Within PET-OMAD-S (machine-learned potential), Al2 N1 P1 [#26] (at p = 4 GPa) is found to have an orientation-averaged phonon thermal conductivity at 300 K of 48.40 W/mK and an isotropic average of the lattice thermal conductivity tensor at 300 K in the absence of isotopic disorder of 48.41 W/mK. Within r2SCAN+rVV10, r-BN [#160] (at p = 4.5 GPa) (remark: doubtful: two programs disagree under rev-vdW-DF2) is found to have an orientation-averaged phonon thermal conductivity at 300 K of 354.2 W/mK, a lattice contribution to the thermal conductivity normal to the c axis at 300 K of 516.3 W/mK and an isotropic average of the lattice thermal conductivity tensor at 300 K in the absence of isotopic disorder of 418.4 W/mK. Experimentally, BN (adamantine) at ambient pressure has a thermal conductivity of 760 W/(m K) (single crystal, 298 K). Experimentally, BN (phase not stated) at ambient pressure has a thermal conductivity of 390 W/(m K) (in the basal plane, 300 K, pyrolytic, parallel to layers, 95.6% dense). Within PET-OMat-S (machine-learned potential), C2 Si1 Ti1 [#115] (at p = 10 GPa) is found to have an orientation-averaged phonon thermal conductivity at 300 K of 57.80 W/mK, a lattice contribution to the thermal conductivity normal to the c axis at 300 K of 73.21 W/mK, a lattice thermal conductivity parallel to c (300 K) of 26.97 W/mK and an isotropic average of the lattice thermal conductivity tensor at 300 K in the absence of isotopic disorder of 60.93 W/mK. ordered In₀.₅Al₀.₅N [#156] (+1.5% strain applied along the [0001] axis) was studied in PET-MAD-S 1.6 (machine-learned potential), where its orientation-averaged phonon thermal conductivity at 300 K equals 97.88 W/mK, its lattice contribution to the thermal conductivity normal to the c axis at 300 K equals 106.7 W/mK, its lattice thermal conductivity parallel to c (300 K) equals 80.26 W/mK and its isotropic average of the lattice thermal conductivity tensor at 300 K in the absence of isotopic disorder equals 98.89 W/mK. Within PET-OMat-S (machine-learned potential), ordered Ge₀.₅Si₀.₅O₂ [#65] (at p = 6 GPa) is found to have an orientation-averaged phonon thermal conductivity at 300 K of 50.09 W/mK and an isotropic average of the lattice thermal conductivity tensor at 300 K in the absence of isotopic disorder of 52.53 W/mK. Within DFT-PBEsol, wurtzite MgO [P63mc] is found to have an orientation-averaged phonon thermal conductivity at 300 K of 96.61 W/mK, a lattice contribution to the thermal conductivity normal to the c axis at 300 K of 87.98 W/mK, a lattice thermal conductivity parallel to c (300 K) of 113.9 W/mK and an isotropic average of the lattice thermal conductivity tensor at 300 K in the absence of isotopic disorder of 106.1 W/mK. Experimentally, MgO (Fm-3m) has a thermal conductivity of 36 W/(m K) (filler material) and a thermal conductivity of 52 W/(m K) (300 K, handbook value). Experimentally, MgO (cubic, Fm-3m) has a thermal conductivity of 37.7 W/(m K) (311 K). Within PET-OMAD-S (machine-learned potential), ordered Ge₀.₅Si₀.₅C [#115] is found to have an orientation-averaged phonon thermal conductivity at 300 K of 210.8 W/mK, a lattice contribution to the thermal conductivity normal to the c axis at 300 K of 224.2 W/mK, a lattice thermal conductivity parallel to c (300 K) of 184.1 W/mK and an isotropic average of the lattice thermal conductivity tensor at 300 K in the absence of isotopic disorder of 342.5 W/mK. Al4 N3 P1 [#215] (at p = 16 GPa) was studied in DFT-r2SCAN (remark: doubtful: two programs disagree under PBEsol), where its orientation-averaged phonon thermal conductivity at 300 K equals 106.2 W/mK and its isotropic average of the lattice thermal conductivity tensor at 300 K in the absence of isotopic disorder equals 106.3 W/mK.